When γ-FeNaO2 is calculated with HSEsol, the magnetization M is 0.00 μB/atom. Experimentally, FeNaO2 (R-3m) has a saturation moment per atom of 1.25 μB (in a saturating field, pulsed-field magnetization to 25 T).

When tetragonal S2Si (+1.5% biaxial (001) strain at constant perpendicular cell length) is calculated with DFT (LDA), the lowest Γ-point phonon frequency excluding acoustic modes (imaginary reported as negative) is 114.5 cm⁻¹, the ⟨ε_∞⟩ is 5.598, the long-wavelength index of refraction (isotropic average) is 2.366 and the extraordinary minus ordinary refractive index is 0.031.

We ran PBE+D3(BJ) on cubic HfSe2 [Pa-3, cubic] (remark: doubtful: the gap is so narrow that the bands may be crossed or inverted) and found that its calculated E_gap is 0.03 eV. In the lab, HfSe2 (CdI2 type, P-3m1) shows a band gap of 1.13 eV (indirect, optical absorption).

When monoclinic Au3PdSb [P2/m, monoclinic] is calculated with DFT-PBEsol, the theoretical density is 14.29 g/cc, the avg. NN distance r_NN is 2.705 Å, the unit-cell parameter a is 5.711 Å, the cell length b is 4.148 Å, the cell length c is 8.416 Å and the angle between the a and c axes of the conventional cell is 107.2 deg.

We ran HSE06@PBE on orthorhombic AuKO2 [Cmcm, orthorhombic] (+2% uniaxial deformation along [001]) and found that its calculated E_gap is 3.04 eV.

When orthorhombic F4K2Pt [Fmmm, orthorhombic] is calculated with DFT-PBEsol, the volume is 17.8 A^3/atom.

We ran PET-OMat-S (machine-learned potential) on fcc Ti and found that its G_H is 34.29 GPa, its polycrystalline Young's modulus (Hill) is 90.72 GPa, its elastic stiffness c11 is 116.0 GPa, its elastic stiffness c12 is 70.09 GPa and its elastic stiffness c44 is 44.87 GPa. As measured, Ti (P63/mmc) has a shear modulus of 43.8 GPa (293 K). As measured, Ti (α (hcp), P63/mmc) has a Young's modulus of 107 GPa (298 K).

We ran DFT-PBEsol on gamma-AlTi [P4/mmm, tetragonal] (in the TiGa lattice) and found that its elastic stiffness c13 is 119.1 GPa, its elastic stiffness c33 is 182.2 GPa, its elastic stiffness c44 is 138.2 GPa, its Poisson's ratio (Hill) is 0.273, its polycrystalline P-wave velocity is 7.688 km s⁻¹ and its v_t (polycrystal) is 4.298 km s⁻¹. Experimentally, unstrained AlTi (γ, P4/mmm) has a Poisson's ratio of 0.238.

When orthorhombic C2NiTa [Pnma, orthorhombic] is calculated with DFT-PBE, the largest local spin magnetic moment μ_spin is 0.000 Bohr magnetons.

When Dion–Jacobson layered perovskite CsLaNb2O7 (+2% uniaxial deformation along [100]) is calculated with RPBE, the effective mass of electrons is 0.51 m_e.

We ran DFT-PBEsol on IrNiCuAl [P4mm] and found that its unit-cell parameter a is 2.926 Å, its cell length c is 5.724 Å, its theoretical density is 11.57 g/cc and its avg. NN distance r_NN is 2.482 Å.

We ran PET-MAD-S 1.6 (machine-learned potential) on tetragonal BrCsHTl [P4mm, tetragonal] and found that its heat of formation is -0.75 eV per atom.